Computed values

Calculations on a (010)-oriented surface of NiAgIn₂ in Imm2, orthorhombic (6.5 Å slab) with r2SCAN (remark: doubtful: the cell's symmetry or starting geometry may have kept it from a lower structure) yield a density of states within about 0.2 eV of the Fermi level of 0.421 states/eV per atom. Calculations on a neutral Pd vacancy (site 2 of 3) in Pd5Cu3 in Cmmm (32-atom cell) with HSE06 yield a density of states within about 0.4 eV of the Fermi level of 0.527 states/eV per atom. Calculations on a (112̄0)-oriented surface of ordered Mg₀.₂₅Cd₀.₇₅S₀.₂₅Te₀.₇₅ in P3m1, trigonal (11.1 Å slab) with HSE06 yield a mean distance to the nearest neighbour of 2.665 Å, a distance between the film's outermost nuclei of 9.734 Å and a shortest distance between two atoms of 2.384 Å. Calculations on Hf6In2S in Fm-3m with r2SCAN yield an energy of formation of -0.49 eV/atom. Calculations on a (112̄0)-oriented surface of RhCoNiAl₃ in P3m1, trigonal (4.1 Å slab) with PBEsol yield a density of states within about 0.2 eV of the Fermi level of 0.709 states/eV per atom and a largest spin moment on one atom of 0.000 μB. With r2SCAN, we obtain for V(Mg)⁰ (6-fold site) in SrMg₅Bi₄ in P3̄m1, trigonal (supercell of 40 atoms) a mean outward shift of the defect site's first shell of neighbours of 0.037 Å and a largest shift of a host atom of 0.097 Å. With r2SCAN, we obtain for a (010)-oriented surface of Pb₃SnS₄ in P2₁/m, monoclinic (10.3 Å slab) an electron affinity of 3.57 eV. With r²SCAN+SOC, we obtain for Nᵢ⁰ in IrRh₂Al₈ in P1, triclinic (supercell size: 33 atoms, reference: pure elements) (remark: doubtful: it includes the strain energy of another functional's geometry) a defect formation energy of -0.07 eV. With r2SCAN, we obtain for ordered CdS₀.₂Se₀.₄Te₀.₄ in Cm, monoclinic a theoretical band gap of 0.92 eV. With LDA, we obtain for Mo₂Ru₃Ni in P6̄m2, hexagonal a net moment of 0.00 μB/atom. With r²SCAN+SOC, we obtain for a (101̄1)-oriented surface of PtAg₂ in P3̄m1, trigonal (6.9 Å slab) a theoretical band gap of 0.00 eV. With mTASK, we obtain for an atomically thin sheet of HfS₂ (hafnium disulfide) in R3̄m, rhombohedral (1L) a theoretical band gap of 2.32 eV. In the lab, bulk HfS2 (1T layered, P-3m1) shows a band gap of 2.0 eV. Calculations on Co₆LiZnGa₄ in I4/mmm, tetragonal with SevenNet-0 (machine-learned potential) yield an energy of formation of -0.17 eV/atom. Calculations on Bi(Nb) in HfNbTe₄ in P3̄m1, trigonal (1 in every 4 substituted) with r²SCAN+D3(BJ) yield a lattice constant a of 3.947 Å, a lattice constant c of 13.42 Å, a mean distance from the doped site to its 6 nearest neighbours of 3.007 Å and a change in volume per atom of 5.192 %. With PBEsol, we obtain for AgSnCrSe₃ in Cmcm, orthorhombic (remark: doubtful: differences from other cells or methods may come from unequal k-meshes, smearings or other settings) a spin polarisation near the Fermi level of 70.48 %. Calculations on Sc₃FeIn₃Ge₂ in P31m, trigonal with PBEsol yield a density of states within about 0.4 eV of the Fermi level of 0.573 states/eV per atom.